1. orthorhombic TiVO$_{4}$ (space group Cmmm, no. 65), biaxial ε$_{∥}$ = +0.75%, (100) plane: PET-OMat-S (machine-learned potential) E$_{strained}$ − E$_{unstrained}$ 2.002 meV per atom, average of the two in-plane principal stresses (tension taken as positive) 3.995 GPa
2. cubic GaB$_{3}$P$_{4}$ (space group P$\bar{4}$3m, no. 215): PBE+D3(BJ) bulk elastic modulus 139 GPa
3. RbCaCl3 (space group Pm-3m): GGA-PBE bulk elastic modulus 24 GPa
4. trigonal In$_{4}$Ga$_{4}$SSe$_{7}$ (space group P3m1, no. 156), biaxial ε$_{∥}$ = +0.75%, (0001) plane: r2SCAN+D3(BJ) electron band mass 0.16 m_e
5. 1T-TiTe2 (space group P-3m1): PBE+D3(BJ) mean atomic volume 25.1 Å3/atom [expt.: volume = 26.76 Å³/atom (diffraction)]
6. antifluorite magnesium germanide (space group Fm$\bar{3}$m, no. 225), in the unit cell of Mg$_{2}$Si: r²SCAN calculated bandgap 0.42 eV [expt.: unstrained Mg2Ge (Fm-3m): band gap = 0.55 eV (polycrystal, thermal gap, extrapolated to 0 K)]
7. rocksalt zirconium carbide (space group Fm$\bar{3}$m, no. 225): PET-OMAD-S (machine-learned potential) bulk elastic modulus 229 GPa [expt.: bulk modulus = 223 GPa (rock salt, single crystal, from measured single-crystal elastic constants)]
8. monoclinic Sr$_{2}$Mn$_{6}$O$_{13}$ (space group C2/m, no. 12): r²SCAN magnetic moment per atom 0.95 μB/atom
9. tetragonal EuSrS$_{2}$ (space group P4/mmm, no. 123): GGA-PBE N(E) within ~0.2 eV of E$_{F}$ 0.416 states/eV per atom, mean carrier speed at the Fermi energy 1.239 10⁵ m/s, spin polarization ratio near the Fermi energy 85.93 %, largest single-site spin moment (m$_{max}$) 6.760 Bohr magnetons
10. A15 Ta$_{3}$Sn: PET-OMAD-S (machine-learned potential) G$_{H}$ 61.16 GPa, Hill-averaged Young's modulus 164.7 GPa, C$_{11}$ 319.6 GPa, C$_{12}$ 109.0 GPa, C$_{44}$ 41.81 GPa
11. tetragonal PbVO$_{2}$Se (space group P4/mmm, no. 123), in the unit cell of PbZrO$_{2}$Se: GGA-PBEsol N(E) within ~0.2 eV of E$_{F}$ 0.423 states/eV per atom, spin polarization ratio near the Fermi energy 93.82 %, largest single-site spin moment (m$_{max}$) 1.049 Bohr magnetons
12. monoclinic SnSi$_{5}$Ge$_{5}$C (space group Cm, no. 8): GGA-PBEsol mean atomic volume 20.3 Å3/atom